{"compound": "CaMn2O4", "space_group": "Pbcm", "method": "r2SCAN+U fit to orders, Monte Carlo", "Néel temperature by the fit to orders [K]": 148, "observed": "Néel temperature = 225 K (orthorhombic)"}
{"compound": "FeMnY2O6", "space_group": "P21/c, monoclinic", "system": "transition: Néel", "method": "r2SCAN+U fit to orders, Monte Carlo", "Néel temperature by the fit to orders [K]": 160}
{"compound": "β-CoCsO2", "system": "transition: Néel", "method": "r2SCAN+rVV10 fit to orders, Monte Carlo", "Néel temperature by the fit to orders [K]": 465, "observed": "Néel temperature = 423.7 K (by muon-spin relaxation)"}
{"compound": "FeLaO3 perovskite", "space_group": "Pnma, orthorhombic", "system": "transition: Néel", "method": "r2SCAN+U fit to orders, Monte Carlo", "Néel temperature by the fit to orders [K]": 614, "observed": "Néel temperature = 738 K"}
{"compound": "cubic perovskite NiTlF3", "system": "transition: Néel", "method": "r2SCAN+U fit to orders, Monte Carlo", "Néel temperature by the fit to orders [K]": 160}
{"compound": "Mo2W3Se6Cl6", "space_group": "P31m, trigonal", "system": "transition: Néel", "method": "r2SCAN+rVV10 fit to orders, Monte Carlo", "Néel temperature by the fit to orders [K]": 477}
{"compound": "FeTlCl3", "space_group": "Cmmm, orthorhombic", "method": "r2SCAN+U+rVV10 fit to orders, Monte Carlo", "Néel temperature by the fit to orders [K]": 174}
{"compound": "SrMnO3", "space_group": "Pm-3m", "method": "r2SCAN+U fit to orders, Monte Carlo", "Néel temperature by the fit to orders [K]": 159, "observed": "Néel temperature = 260 K (perovskite)"}
{"compound": "MnO", "space_group": "Pa-3", "system": "transition: Néel", "method": "r2SCAN+U fit to orders, Monte Carlo", "Néel temperature by the fit to orders [K]": 495, "observed": "MnO (rock-salt, Fm-3m): Néel temperature = 122 K"}
{"compound": "spinel Rh2CoO4", "method": "r2SCAN+U fit to orders, Monte Carlo", "Néel temperature by the fit to orders [K]": 20, "observed": "Néel temperature = 27 K"}
{"compound": "Ni2PO4F", "space_group": "I41/amd, tetragonal", "system": "transition: Néel", "method": "r2SCAN+U fit to orders, Monte Carlo", "Néel temperature by the fit to orders [K]": 37}
{"compound": "β-FeNaO2", "system": "transition: Néel", "method": "r2SCAN+U fit to orders, Monte Carlo", "Néel temperature by the fit to orders [K]": 708, "observed": "Néel temperature = 723 K (β, weak ferromagnetism sets in at same temperature)"}
{"compound": "CoMoO5P", "space_group": "C2/c, monoclinic", "system": "transition: Néel", "method": "r2SCAN+U fit to orders, Monte Carlo", "Néel temperature by the fit to orders [K]": 132}
{"compound": "MnRb2ICl3", "space_group": "I4mm, tetragonal", "method": "r2SCAN+U+rVV10 fit to orders, Monte Carlo", "Néel temperature by the fit to orders [K]": 37}
{"compound": "Ni3FeO4", "space_group": "Cmmm", "system": "transition: Néel", "method": "r2SCAN+U fit to orders, Monte Carlo", "Néel temperature by the fit to orders [K]": 311}
{"compound": "TlMn4P3", "space_group": "P4/mmm, tetragonal", "system": "transition: Néel", "method": "r2SCAN fit to orders, Monte Carlo", "Néel temperature by the fit to orders [K]": 441}
{"compound": "NbFeO4", "space_group": "I41md, tetragonal", "system": "transition: Néel", "method": "r2SCAN fit to orders, Monte Carlo", "Néel temperature by the fit to orders [K]": 249, "observed": "NbFeO4 (monoclinic, P2/c): Néel temperature = 36.81 K (magnetisation)"}
{"compound": "BiCoF6", "space_group": "P42/mcm", "system": "transition: Néel", "method": "r2SCAN+U fit to orders, Monte Carlo", "Néel temperature by the fit to orders [K]": 20}
{"compound": "Ni2AgKF6", "space_group": "Pmn21, orthorhombic", "method": "r2SCAN+U fit to orders, Monte Carlo", "Néel temperature by the fit to orders [K]": 162}
{"compound": "Rb2NiMnCl6", "space_group": "P4/mmm", "method": "r2SCAN+U+rVV10 fit to orders, Monte Carlo", "Néel temperature by the fit to orders [K]": 231}
{"compound": "CsCoFeO4", "space_group": "P312", "method": "r2SCAN+U fit to orders, Monte Carlo", "Néel temperature by the fit to orders [K]": 1376}
{"compound": "CoTlCl3", "space_group": "Pnma, orthorhombic", "system": "transition: Néel", "method": "r2SCAN+U+rVV10 fit to orders, Monte Carlo", "Néel temperature by the fit to orders [K]": 207, "observed": "CoTlCl3 (Pbca): Néel temperature = 29.5 K (from magnetisation measurements)"}
{"compound": "CoKO2", "space_group": "I-42d, tetragonal", "system": "transition: Néel", "method": "r2SCAN+U fit to orders, Monte Carlo", "Néel temperature by the fit to orders [K]": 677}
{"compound": "Fe2AgCl7", "space_group": "C2/c, monoclinic", "system": "transition: Néel", "method": "r2SCAN+U+rVV10 fit to orders, Monte Carlo", "Néel temperature by the fit to orders [K]": 218}
{"compound": "alpha-FeSO4", "method": "r2SCAN+U fit to orders, Monte Carlo", "Néel temperature by the fit to orders [K]": 19, "observed": "Néel temperature = 21 K (CrVO4 type)"}
{"compound": "BiMnNa", "space_group": "P4/nmm, tetragonal", "system": "transition: Néel", "method": "r2SCAN+rVV10 fit to orders, Monte Carlo", "Néel temperature by the fit to orders [K]": 361, "observed": "Néel temperature = 375 K (PbFCl type)"}
{"compound": "monoclinic V2O3", "system": "transition: Néel", "method": "r2SCAN+U fit to orders, Monte Carlo", "Néel temperature by the fit to orders [K]": 219, "observed": "Néel temperature = 168 K (monoclinic)"}
{"compound": "FeNiKF6", "space_group": "Pmmm, orthorhombic", "method": "r2SCAN+U fit to orders, Monte Carlo", "Néel temperature by the fit to orders [K]": 282}
{"compound": "OsCrSr2O6", "space_group": "P4/mcc, tetragonal", "system": "transition: Néel", "method": "r2SCAN+U fit to orders, Monte Carlo", "Néel temperature by the fit to orders [K]": 586}
{"compound": "perovskite KNiF3", "space_group": "Pm-3m", "system": "transition: Néel", "method": "r2SCAN+U fit to orders, Monte Carlo", "Néel temperature by the fit to orders [K]": 192, "observed": "Néel temperature = 247 K (X-band AFMR)"}
{"compound": "WCoBaO6", "space_group": "P312, trigonal", "system": "transition: Néel", "method": "r2SCAN+U fit to orders, Monte Carlo", "Néel temperature by the fit to orders [K]": 6}
{"compound": "MnZn2As2", "space_group": "Pmmn", "system": "transition: Néel", "method": "r2SCAN+rVV10 fit to orders, Monte Carlo", "Néel temperature by the fit to orders [K]": 425}